crystal  symmetry  case  functional  remark  result  expt.
Cd2NF  I41/amd  -  r2SCAN+rVV10  -  mean atomic volume 14 Å³/atom  -
LiBa2BiTe  #194  neutral Te vacancy  r2SCAN+rVV10  -  change in net magnetic moment per vacancy 0.00 Bohr magnetons  -
CaNi5In  #166  -  r2SCAN meta-GGA  the magnetic order is undecided  max. atomic moment 0.52 Bohr magnetons; magnetization 0.00 T; magnitude of the spin polarization at the Fermi level 0.00 %; magnetic energy difference ΔE = E_other − EFM (lowest-energy other order) -1 meV per magnetic atom  -
elpasolite Cs2NaBiBr6  -  (111)-oriented surface  r2SCAN+rVV10  -  surface energy 0.2 J/m^2  -
As4SeS2  #62  -  HSE06 hybrid DFT  -  computed direct band gap 2.56 eV  -
Sr3PbO4  #160  -  HSEsol  -  computed direct band gap 2.89 eV; computed SOC-corrected band gap 2.13 eV; D_calc 6.57 g cm⁻³; formation energy with respect to competing phases 16 meV atom⁻¹  -
Y12Hf15N28  #166  -  GGA-PBEsol  -  bulk modulus B0 224 GPa  -
CuHgTeI  #33  H at an interstitial site  r2SCAN+rVV10, against HSE06's band edges  -  defect donor level below the conduction band edge 1.03 eV; acceptor level above the VBM 0.68 eV; depth ΔE of the deepest defect level from the closer of Ec and Ev 0.68 eV; defect formation energy of interstitial hydrogen in the +1 charge state for EF at the top of the valence band 1.15 eV  -
Rb2Y3BO4N2  #166  -  an estimate of Ce³⁺'s light (PBEsol ΔSCF and a learned potential's force constants, scaled to measurement)  -  estimated Ce³⁺ 5d→4f emission energy 2.09 eV  -
RbBa2AgHg2Se2S2F2  #12  -  r2SCAN meta-GGA  -  G 11 GPa; Young's modulus 28 GPa  -
TiNi6Pt4ZnAl8  I4/mmm  (1110) surface  r2SCAN meta-GGA  on (1 1 10), C next to Ti, H to Pt  r2SCAN final-state (FS) energy of CH4 split into neighbouring adsorbates 0.20 eV  -
HfZrOsSn2  #107  -  r2SCAN meta-GGA  -  E_form -0.3 eV per atom  -
Zn12TiS13  R3  -  HSE06 hybrid DFT  -  computed energy gap 1.6 eV  -
TiW2O6  P42/mnm  (110) surface  r2SCAN meta-GGA  -  surface energy 1.1 J/m^2  -
LiHgCdInS4  #10  -  HSE06+D3  -  computed direct band gap 2.09 eV; computed SOC-corrected band gap 2.08 eV; D_calc 5.18 g cm⁻³; formation energy with respect to competing phases 79 meV atom⁻¹  -
Li2Hf2Ti2O9  P-3c1  -  r2SCAN meta-GGA  -  E_form -3.3 eV per atom  -
BaPtAu2Ga4  #123  (001)-oriented surface  GGA-PBEsol  -  surface energy 0.9 J/m^2  -
Mg2NiO3  #123  -  HSE06 hybrid DFT  -  E_form -2.4 eV per atom  -
Cs2CuGaBi2  #84  -  r2SCAN meta-GGA  -  G 5 GPa; Young's modulus 15 GPa  -
ZnF2  I-42d  -  r2SCAN meta-GGA  -  D_calc 2.44 g cm⁻³; atomization energy per atom 3.47 eV per atom  ZnF2 (P42/mnm): cohesive energy = 244.8 kcal/mol (experimental atomization energy per formula unit); ZnF2 (tetragonal, P42/mnm): density = 4.95 g/cm³
AlSiO3  #162  -  r2SCAN meta-GGA  -  mean atomic volume 11 Å³/atom  -
Co6Ta2O9(TeO3)2  #155  -  r2SCAN+U+rVV10  -  max. atomic moment 2.62 Bohr magnetons; magnetization 0.00 T; magnetic energy difference ΔE = E_other − EFM (lowest-energy other order) -3 meV per magnetic atom  -
Ca2Fe2O5  R-3m  -  r2SCAN+U  -  bulk modulus B0 137 GPa  -
ordered MgSe0.5S0.5  #123  -  r2SCAN+rVV10  -  D_calc 3.51 g cm⁻³; formation energy with respect to competing phases 22 meV atom⁻¹; atomization energy per atom 3.92 eV per atom  -
CdRhO3  #148  -  r2SCAN meta-GGA  -  D_calc 7.23 g cm⁻³; formation energy with respect to competing phases 73 meV atom⁻¹; atomization energy per atom 4.01 eV per atom; DOS at EF 0.38 per eV per atom  -
Bi4NbO7Cl3  Cm  -  r2SCAN+D4  -  E_form -1.8 eV per atom  -
sanmartinite (zinc tungsten oxide)  -  -  an optimally tuned hybrid with spin-orbit coupling  -  computed energy gap 4.8 eV  -
AlSi3PSe6  #160  -  r2SCAN+rVV10  -  mean atomic volume 26 Å³/atom  -
3R-niobium(IV) sulfide  #160  -  r2SCAN+rVV10  -  energy of exfoliation 22.3 meV/Å²; exfoliation energy without dispersion correction 4.6 meV/Å²  -
ThFe2B2  #70  -  r2SCAN meta-GGA  -  E_form -0.3 eV per atom  -
LuZrGa4  #119  -  r2SCAN meta-GGA  -  D_calc 8.21 g cm⁻³; formation energy with respect to competing phases 67 meV atom⁻¹; atomization energy per atom 4.13 eV per atom; DOS at EF 0.35 per eV per atom  -
tristrontium aluminate  #139  -  r2SCAN meta-GGA  or more  mh* along the heaviest direction 50 m0  -